Simulation summary

PBEsol+U run on WTiO₄ (space group No. 119), (100) slab, 3.9 Å slab finished: WF = 4.0 eV
GGA-PBE run on Ta₃Nb₃CN₅ (space group No. 99), substitutional Se impurity at the N site (site 4 of 5), with 5% selenium finished: average DOS within approximately ±0.4 eV of the Fermi level = 0.348 states/eV per atom
r²SCAN run on CdZnSe2 (space group P3m1) finished: lattice constant a = 4.154 angstrom, c lattice constant = 6.890 angstrom, theoretical density = 5.415 g/cm3, average nearest-neighbor distance = 2.506 angstrom, minimum atomic pair distance r_min = 2.448 angstrom
r²SCAN run on Fe₄Ni, slab model of the (100) surface, ≈12-Å-thick layer, film plane {211} in the underlying cubic frame, outermost Fe exchanged for Ru finished: average DOS within approximately ±0.2 eV of the Fermi level = 0.738 states/eV per atom, spin polarization ratio near the Fermi energy = -42.29 %, highest spin moment of any atom = 2.988 μB
GGA-PBEsol run on TaSiAs (space group No. 129) finished: average DOS within approximately ±0.2 eV of the Fermi level = 0.243 states/eV per atom
PET-OMAD-S+D3(BJ) (machine-learned potential) run on Sn2S3Se (space group P21/m) finished: formation energy from the elements = -0.5 eV/atom
GGA-PBEsol run on TaW₂ (space group No. 69), (001) slab, 20.2 Å slab finished: WF = 4.9 eV
HSE06@PBE run on clinopyroxene magnesium metagermanate, (001) slab, 7.6 Å slab finished: E_vac − E_CBM = 4.3 eV
GGA-PBE run on TiVMnCo (space group No. 99) finished: volume per atom = 13 Å³ per atom
HSE run on ordered MgSe₀.₅Te₀.₅ (space group No. 31) finished: theoretical largest spacing between adjacent energy levels near the Fermi level = 2.805 eV, theoretical gap between the highest occupied and lowest unoccupied levels = 2.805 eV
GGA-PBEsol run on Cr₂MoO₉ (space group No. 65) finished: formation energy from the elements = -1.5 eV/atom
PET-MAD-S 1.6 (machine-learned potential) run on Li2GeSe2S (space group Cc) finished: bulk modulus K = 32 GPa
LAK run on YTeF (space group No. 129), (100) slab, 12.2 Å slab finished: E_vac − E_CBM = 3.5 eV
PBE+D3(BJ) run on tungsten disulfide (space group No. 194), substitutional Ga impurity at the W site, with 25% gallium finished: lattice constant a = 3.185 angstrom, c lattice constant = 12.10 angstrom, average bond length at the dopant site (6 nearest neighbors) = 2.397 angstrom, relative variation of the volume per atom = 1.724 %
PBE+D3(BJ) run on ordered In₀.₅Ga₀.₅Se (space group No. 160), neutral Se monovacancy (next to 3 In), biaxial ε∥ = -1.6%, (0001) plane in the ordered lattice's basis, cell size 28 atoms, μi at pure-element values finished: E_f = 1.5 eV
GGA-PBE run on TiTaAl₂ (space group No. 47), substitutional Hf impurity at the Ta site, 1-in-8 replacement finished: average DOS within approximately ±0.4 eV of the Fermi level = 0.648 states/eV per atom
PW91 run on NbS2, neutral S vacancy in a sheet, 36-atom cell, S-rich finished: E_f = 1.8 eV
r²SCAN run on NiAs-type PtBi (space group P63/mmc) finished: average DOS within approximately ±0.4 eV of the Fermi level = 0.463 states/eV per atom
LDA run on sodium yttrium oxide (space group No. 166), (112̄0) slab, 3.4 Å slab (remark: doubtful: it includes the strain energy of another functional's geometry) finished: E_surf = 1.3 J m⁻²
GGA-PBE run on NiAs-type chromium antimonide (space group No. 194), (112̄0) slab, 7.9 Å slab (remark: doubtful: it includes the strain energy of another functional's geometry) finished: E_surf = 1.0 J m⁻²
GGA-PBEsol run on low cristobalite (silica), (001) slab, 21.1 Å slab finished: ionization energy = 8.1 eV [experimental value: SiO2 (amorphous): ionisation energy = 9.4 eV]
r2SCAN+rVV10 run on TaMoSe₄ (space group No. 12), freestanding sheet, 1-layer-thick film finished: WF = 5.6 eV
GGA-PBE run on chalcopyrite copper indium diselenide finished: volume per atom = 25 Å³ per atom [experimental value: volume = 24.26 Å³/atom (diffraction)]
HSE06@PBE run on ordered Sn₀.₅Ge₀.₅Te (space group No. 8), (010) slab, 8.6 Å slab finished: ionization energy = 4.6 eV
r²SCAN run on TiMoN₂ (space group No. 194), (112̄0) slab, 7.2 Å slab (remark: doubtful: it includes the strain energy of another functional's geometry) finished: E_surf = 2.5 J m⁻²
r²SCAN run on AuIn₂, slab model of the (111) surface, around 11 angstroms thick, outermost indium swapped out for silicon finished: theoretical bandgap energy = 0.0 eV
GGA-PBE run on TiSiTaC₃ (space group No. 44), neutral Ta monovacancy, supercell size: 30 atoms finished: average DOS within approximately ±0.4 eV of the Fermi level = 0.159 states/eV per atom
GGA-PBEsol run on bismuth oxybromide, freestanding sheet finished: E_vac − E_CBM = 4.8 eV
PET-OMat-S (machine-learned potential) run on NbWMoC₃ (space group No. 38) (remark: without LO-TO splitting) finished: highest Γ-point phonon frequency = 623 cm⁻¹
GGA-PBE run on ordered Hf₀.₅Zr₀.₅O₂ (space group No. 59), (010) slab, 3.6 Å slab (remark: doubtful: it includes the strain energy of another functional's geometry) finished: E_surf = 0.8 J m⁻²
LDA run on gray antimony (Sb), (112̄0) slab, 8.8 Å slab (remark: doubtful: it includes the strain energy of another functional's geometry) finished: E_surf = 0.6 J m⁻²
SevenNet-0+D3(BJ) (machine-learned potential) run on 2H-molybdenum diselenide, substitutional In impurity at the Mo site, 1-in-8 replacement finished: substitution energy = 2.8 eV